DFT results

We ran DFT (PBE) on GeSiCSn [P-4m2, no. 115] and found that its length of lattice vector a is 3.696 angstrom, its lattice parameter c is 10.96 angstrom, its theoretical density is 5.135 g/cm^3 and its average nearest-neighbor distance is 2.227 angstrom. When KLaRu2O6 [P4/mmm, no. 123] is calculated with SevenNet-l3i5 (machine-learned potential), the softest optical mode frequency at q = 0 (negative if unstable) is 41.05 1/cm. We ran PET-MAD-S 1.6 (machine-learned potential) on Sn2Sb2Te5 [P-1, no. 2] (P-1 configuration, 50% heteroatomic pairs) and found that its volume is 34.3 Å³/atom. When Ga2AlSb3 [Cm, no. 8] (Cm-type ordering) is calculated with r2SCAN meta-GGA, the volume is 29.1 Å³/atom. We ran DFT (PBE) on MgHg3Ti2Se8 [C2, no. 5] and found that its hole effective mass (harmonic mean over directions) is 1.140 m0. We ran DFT (PBEsol) on ordered In0.5Ga0.5Sb [P3m1, no. 156] ((0001) in-plane biaxial strain of +2%) and found that its softest optical mode frequency at q = 0 (negative if unstable) is 32.60 1/cm. We ran DFT (PBE) on PtIr [P-3m1, no. 164] (remark: doubtful: it includes the strain energy of another functional's geometry) and found that its ΔEf is 0.11 eV atom⁻¹. When Au4InGa [C2] is calculated with DFT (PBEsol), the ΔEf is -0.16 eV atom⁻¹. When InAlNSb [R3m, no. 160] (strained +1.5% in shear between [0001] and [1-100]) is calculated with PET-OMAD-S (machine-learned potential), the strain-induced change in total energy is 0.405 meV per atom and the tangential stress is 0.382 GPa. When InGa2Al3N6 [Cm] is calculated with GW (G₀W₀@PBE), the computed minimum direct band gap is 3.636 eV. When ordered Ge0.5Si2.5N4 [Pm, no. 6] (under biaxial strain of -2.4% in the (001) plane, other dimensions fixed) is calculated with SevenNet-0+D3(BJ) (machine-learned potential), the strain-induced change in total energy is 21.57 meV per atom and the average of the two in-plane principal stresses (tension taken as positive) is -13.97 GPa. When a sheet of WMoO6 is calculated with HSE06 hybrid DFT (remark: doubtful), the ionisation energy is 9.93 eV. We ran MACE-MPA-0 (machine-learned potential) on CdZnSn2Sb4 [Ama2] and found that its speed of sound (shear waves, polycrystal) is 1.366 km/s and its Debye temperature derived from elastic moduli is 141.5 K. We ran MACE-MPA-0 (machine-learned potential) on V2Ti2CN [Pm, no. 6] and found that its volume is 11.8 Å³/atom. Experimentally, HfN (Fm-3m) has a formation enthalpy of -1.9114 eV/atom (298 K). We ran PET-MAD-S 1.6 (machine-learned potential) on rock-salt hafnium(III) nitride [Fm-3m, no. 225] and found that its ΔEf is -1.91 eV atom⁻¹. When NaAlGe [F-43m, no. 216] is calculated with MACE-MPA-0 (machine-learned potential) (remark: without LO-TO splitting), the highest optical phonon frequency at Γ is 244 1/cm. When a two-dimensional structure of PbPS3 is calculated with HSE06 hybrid DFT, the ionisation energy is 6.68 eV. In experiments on BN (P63mc), the bulk modulus is 400 GPa (wurtzite, 300 K). We ran PET-OMat-S (machine-learned potential) on w-boron nitride [P63mc, no. 186] and found that its incompressibility is 360 GPa. We ran DFT (PBE) on Cd2STe [Cm] and found that its ΔEf is -0.51 eV atom⁻¹. We ran DFT (PBEsol) on ZrGeO4 [P321] (at 0.5 GPa) and found that its conduction-band effective mass is 0.68 m0. We ran HSE06 hybrid DFT on La2YLuO6 [Pm, no. 6] ((100) in-plane biaxial strain of +1.6%) and found that its computed minimum direct band gap is 5.501 eV. When ZrPdSn [F-43m] (-0.75% biaxial strain in the (111) plane) is calculated with HSE06 hybrid DFT, the computed electronic band gap is 0.63 eV. We ran DFT (PBE) on Pt2Ni2GeSi3 [Pm, no. 6] ((100) in-plane biaxial strain of -1%) and found that its computed electronic band gap is 0.00 eV. We ran PET-OMAD-S (machine-learned potential) on ordered Zr0.125Ti0.875Si [Amm2, no. 38] ((100) in-plane biaxial strain of -2.4%) and found that its volume is 14.4 Å³/atom. When Rh3Si2Se2 [R-3m] is calculated with SevenNet-l3i5 (machine-learned potential), the ΔEf is -0.30 eV atom⁻¹. We ran DFT (PBE) on CrGa4 [Immm, no. 71] (lattice fixed to that of MoGa4) and found that its average nearest-neighbor distance is 2.488 angstrom and its average nearest-neighbor distance at the 12-coordinate Cr site is 2.856 angstrom. In experiments on unstrained Al2Au (Fm-3m), the Debye temperature is 192 K (from 197Au recoil-free fraction, Mössbauer recoil-free fraction). We ran PET-OMat-S (machine-learned potential) on Al2Au [Fm-3m, no. 225] (lattice fixed to that of Al2Cu) and found that its longitudinal sound speed in the polycrystalline material is 4.785 km/s, its speed of sound (shear waves, polycrystal) is 1.205 km/s and its Debye temperature derived from elastic moduli is 162.4 K. We ran HSEsol on BaSrZr2O6 [Pmm2, no. 25] ((001) in-plane biaxial strain of -0.75%) and found that its computed minimum direct band gap is 5.105 eV. When alpha-quartz-type GaAsO4 [P3121] (-2.4% uniaxial strain along [11-20], other dimensions held) is calculated with DFT (PBEsol), the conduction-band effective mass is 0.41 m0. We ran DFT (PBE) on PdPb2 [I4/mcm] (-1.5% uniaxial strain along [001]) and found that its electronic DOS in a window of about ±0.2 eV centered on the Fermi energy is 0.514 states/eV per atom, its strain-induced change in total energy is 1.212 meV per atom and its uniaxial stress σ (positive in tension) is -1.149 GPa. As measured, MgSiN2 (Pna21) has a smallest direct gap of 6.35 eV (film, optical transmittance). When magnesium silicon nitride (MgSiN2) [P3m1, no. 156] is calculated with GW (G₀W₀@PBE), the computed minimum direct band gap is 2.939 eV. When Sr2HfRuO6 [P4/mbm, no. 127] is calculated with r2SCAN meta-GGA, the volume is 12.8 Å³/atom.